DFT results

Calculations on PaBr3Cl in No. 63 with r²SCAN+rVV10 yield an electron density of states mass of 13 m_e, an effective density of conduction states at 300 K of 1.2e+21 per cm³, a distance to the next conduction band of its spin of 0.10 eV, a hole density of states mass of 31 m_e, an effective density of valence states at 300 K of 4.4e+21 per cm³ and a distance to the next valence band of its spin of 1.97 eV.

With r²SCAN, we obtain for TlAgNpS3 in Cmcm a nearest neighbours (Ag–S) of 2.47 Å, a nearest neighbours (Np–S) of 2.73 Å and a nearest neighbours (Tl–S) of 3.16 Å.

Calculations on Sc3RuIn3Ge2 in No. 189 with r²SCAN yield a resistivity times mean free path along worst axis of 47.0 ×10⁻¹⁶ Ω m².

With r²SCAN, we obtain for BaMg2IrIn in No. 123 an electrons per atom (filled shells, In 5p) of 2.9 and a band centre from the Fermi level (filled shells, In 5p) of -2.20 eV.

Calculations on Ca2Ga2Sn in No. 65 with r²SCAN yield an interband ε2 (3 eV) of 12 and an interband ε2 (5 eV) of 5.5.

With r²SCAN, we obtain for La4RuPd2 in C2/m a nearest neighbours (La–Ru) of 2.76 Å and a nearest neighbours (Pd–Pd) of 2.92 Å.

Calculations on PtCuAu6 in No. 123 with r²SCAN yield an absorption of a small sphere in water (400 to 700 nm) of 24 μm²/μm³ and an absorption of a small sphere in water (700 to 1350 nm) of 3.8 μm²/μm³.

Calculations on Ir2VGa in No. 123 with r²SCAN yield a mean Bader charge (Ir) of -1.03 e, a mean Bader charge (V) of 1.28 e and a mean Bader charge (Ga) of 0.77 e.

With r²SCAN, we obtain for Ra2ZnF6 in No. 139 an electrons per atom (filled shells, Zn 3d) of 9.9, a band centre from the valence band top (filled shells, Zn 3d) of -3.23 eV, an electrons per atom (filled shells, F 2p) of 5.8 and a band centre from the valence band top (filled shells, F 2p) of -2.04 eV.

Calculations on monoclinic copper germanium sulfide with GW (G0W0@r²SCAN) yield a quasiparticle weight at valence top of 0.68 and a quasiparticle weight at conduction bottom of 0.73.

With r²SCAN, we obtain for AgMnTe2 in No. 166 a sizes of spin moments (with spin-orbit coupling, Mn) of 4.22 μB and a net spin moment (with spin-orbit coupling) of 4.06 μB per formula unit.

Calculations on Cs2Ce2SeS3 in No. 156 with HSE yield a calculated band gap of 2.95 eV.

With r²SCAN+rVV10, we obtain for FrGa3Cl8 in C2/m a nearest neighbours (Ga–Cl) of 2.17 Å and a nearest neighbours (Fr–Cl) of 3.54 Å.

With r²SCAN, we obtain for L12 TiPd3 in Pm-3m a volume of 14.8 Å³/atom. Experimentally, it has a volume of 13.94 Å³/atom (diffraction).

With r²SCAN, we obtain for Zr2CrB6 in No. 191 a mean Bader basin volume (Zr) of 11.4 Å³, a mean Bader basin volume (Cr) of 9.8 Å³ and a mean Bader basin volume (B) of 9.0 Å³.

Calculations on TiPd5In4 in No. 123 with r²SCAN yield a permittivity at 633 nm (ε1) of -4.6 and a permittivity at 633 nm (ε2) of 13.